With r²SCAN+rVV10, we obtain for Cd incorporated on the In sublattice (Cd(In)) (site 1 of 4) in ordered InP0.75As0.25 (P1, #1) (on 1 of 16 sublattice sites) (remark: doubtful: it includes the strain energy of another functional's geometry) an energy of substitution of 1.08 eV.
Calculations on Co3NiSi4 (R3) with GFN1-xTB (tight binding) yield an atomic volume of 11.7 Å³/atom.
Calculations on a 2D form of WTe2 (R3m, #160) (1L) with rVV10 yield a formation energy per atom of 0.13 eV per atom.
With PW91, we obtain for a neutral Ge antisite on the Si site (Ge(Si)) (site 2 of 3) in ordered Si2.5Ge1.5C (C2, #5) (30-atom simulation cell, with respect to the elemental phases) (remark: doubtful: it includes the strain energy of another functional's geometry) a ΔE_f of 0.06 eV.
Calculations on B2 CoFe (Pm-3m) with GGA-PBE yield a lattice constant a of 2.851 angstrom, a ρ of 8.225 g cm⁻³, an average nearest-neighbour interatomic distance of 2.469 angstrom and a shortest interatomic distance of 2.469 angstrom. As measured, it has a = 2.857 Å (CsCl type) and a density of 8.2 g/cm³ (wairauite).
With SevenNet-l3i5 (machine-learned potential), we obtain for the (110) surface of Na2PtH6 (Fm-3m) (10.2 Å film) a surface energy of 0.17 J m-2.
With GGA-PBE, we obtain for Ga4PN3 (P-43m, #215) a ρ of 5.284 g cm⁻³, an average nearest-neighbour interatomic distance of 2.057 angstrom, a lattice constant a of 4.800 angstrom, a mean N–neighbor distance (4 nearest neighbors) of 2.031 angstrom and a mean P–neighbor distance (4 nearest neighbors) of 2.238 angstrom.
Calculations on Ta incorporated on the vanadium sublattice (Ta(V)) in V2CoNiSi2 (P-4m2, #115) (on 1 of 8 sublattice sites) with GGA-PBE yield an energy of substitution of -0.02 eV.
Calculations on the (1 1 0) surface plane of rock salt ZrN (4.8 Å thin film) with LDA yield a DOS near E_F (about ±0.2 eV) of 0.578 states/eV per atom.
With PET-MAD-S 1.6 (machine-learned potential), we obtain for the (110) surface of Al (Fm-3m) (8.5 Å film) a surface energy of 1.13 J m-2. Experiment gives Al (Fm-3m) a mean surface energy of 1.14 J/m² (in ultra high vacuum or helium).
With PBE+D3, we obtain for the (1 1 0) surface plane of CsSrCl3 (Cmcm, #63) (4.1 Å thin film) (remark: doubtful: it includes the strain energy of another functional's geometry) a surface energy of 0.41 J m-2.
With GGA-PBEsol, we obtain for the (010) surface of MgSb2 (P21/m) (10.1 Å film) an average nearest-neighbour interatomic distance of 2.857 angstrom, a film thickness t from the outermost nuclear positions of 8.380 angstrom and a shortest interatomic distance of 2.772 angstrom.
Calculations on AlBN2 (Cm, #8) with HSE06@PBE yield a calculated electronic band gap of 3.70 eV.
With r²SCAN+rVV10, we obtain for Pd an incompressibility of 199 GPa. Measurements on it find a bulk modulus of 180 GPa (fcc).
Calculations on RuCoSi2 (P21, #4) with LDA yield a magnetic moment of 0.00 μB per atom.
Calculations on a neutral Pb vacancy in Pb2SSe (R-3m) (28-atom cell, from the pure elements) with GGA-PBE (remark: doubtful) yield a ΔE_f of 2.36 eV.
With GGA-PBE, we obtain for NaTaO3 (R-3, #148) a formation energy per atom of -2.64 eV per atom. In experiments on NaTaO3 (orthorhombic perovskite, Pnma), the formation enthalpy is -1378 kJ/mol, or -2.856 eV/atom (powder, 298 K, oxide melt solution calorimetry with thermochemical cycle).
With r²SCAN, we obtain for the (11-20) surface plane of In2AlAs2Sb (P3m1, #156) (4.3 Å thin film) a surface energy of 0.42 J m-2.
Calculations on ZrSnS2Se2 (Pm) with PET-OMAD-S+D3(BJ) (machine-learned potential) yield an atomic volume of 22.3 Å³/atom.
Calculations on Nb2CO (P-6m2) with GGA-PBE yield a formation energy per atom of -1.17 eV per atom.
Calculations on a sheet of CNH6F (R3m) (3 layers) with r²SCAN+D3(BJ) (remark: doubtful) yield a VBM depth below vacuum of 8.17 eV.
With GGA-PBE, we obtain for a neutral Se vacancy (V(Se)) (site 3 of 3) in β-Ga2Se3 (simulation box of 30 atoms) an average outward relaxation of the first-neighbor shell around the defect of -0.084 angstrom and a largest displacement of a host atom of 0.735 angstrom.
Calculations on ordered CdTe0.375Se0.625 (Cm, #8) with PET-MAD-S 1.6+D3(BJ) (machine-learned potential) yield a formation energy per atom of -0.65 eV per atom.
With optB88-vdW, we obtain for a neutral Nb vacancy (V(Nb)) (3-fold site) in Nb3AlC2 (P63/mmc, #194) (48-atom simulation cell, with respect to the elemental phases) (remark: doubtful: it includes the strain energy of another functional's geometry) a ΔE_f of 3.55 eV.